| Formula | Space group | System | Method | Remark | Result | lab value |
|---|---|---|---|---|---|---|
| BeTe | F-43m | (110) surface, 9.9 Å film | revPBE | - | γ_surf 0.4 J m-2 | - |
| GaS | R3m | - | PBE+D3(BJ) | - | a-axis length 3.588 Å; unit-cell parameter c 23.02 Å; D_calc 3.951 g/cc; average distance from each atom to its closest neighbor 2.340 Å; average interlayer spacing 7.673 Å | a = 3.601, c = 23.38 Å (3-layer polytype, powder, X-ray diffraction); GaS (P63/mmc): density = 3.86 g/cm³ (298 K) |
| Zn₃SSe₂(11-20) surface | P3m1 | thickness t = 6.0 Å | GGA-PBE | - | E_vac − E_VBM 5.8 eV | - |
| epsilon-InSe | P-6m2 | sheet, 3 layers | r²SCAN+rVV10 | - | E_vac − E_CBM 4.6 eV | InSe (layered, R3m): electron affinity = 4.45 eV (few layers) |
| Cd2HgSeTe2 | P3m1 | - | r²SCAN | - | V/N 33 Å^3/atom | - |
| rutile-type ZnF₂(110) surface | - | thickness t = 10.0 Å | MACE-MPA-0 (machine-learned potential) | - | γ_surf 0.4 J m-2 | - |
| B3 TiC(110) surface | - | thickness t = 10.0 Å | HSE06 | - | E_vac − E_VBM 4.0 eV | - |
| RhPt(11-20) surface | R-3m | thickness t = 8.3 Å | GGA-PBE | - | density of states within about 0.2 eV of the Fermi energy 1.890 states/eV per atom | - |
| AlCu | - | (11-20) film, about 10 Å thick, with Ga for the outermost Al | GGA-PBEsol | - | average distance from each atom to its closest neighbor 2.478 Å; separation between a replacement atom and the closest atom in the rest of the thin film 2.453 Å | - |
| InGa₂AlO₆ | R3 | - | GGA-PBEsol | - | formation energy per atom -2.1 eV per atom | - |
| α-Bi2Pd | C2/m | (010) surface, 8.5 Å film | r²SCAN | - | density of states within about 0.2 eV of the Fermi energy 0.469 states/eV per atom | - |
| ZrSnSe₃Te | P3m1 | - | PBE+D3(BJ) | - | a-axis length 3.824 Å; unit-cell parameter c 12.36 Å | - |
| BiSbSeTe₂ | R3m | isolated sheet, 1L | HSE06 | doubtful | E_vac − E_VBM 5.5 eV | - |
| Al4B4N4As3P | P-6m2 | - | PBE+D3(BJ) | - | highest Gamma-point phonon wavenumber of the calculated cell 1004 cm-1; ΔH_mix relative to AlBNAs (P-6m2) and AlBNP (P-6m2) -3.383 meV/atom | - |
| LiOs₂AgO₆ | R32 | carbon-on-oxygen substitution (C_O) (next to 1 Li and 2 Os), substituted fraction x = 1/24 | GGA-PBEsol | - | a-axis length 5.299 Å; unit-cell parameter c 13.19 Å; average distance from the impurity site to the 3 nearest atoms 2.068 Å; change in average atomic volume 0.896 % | - |
| TaNbC | P3m1 | neutral niobium on the tantalum site (Nb_Ta), 27-atom host supercell, chemical potentials taken from the elemental phases | PET-OMat-S (machine-learned potential) | - | formation enthalpy 0.2 eV | - |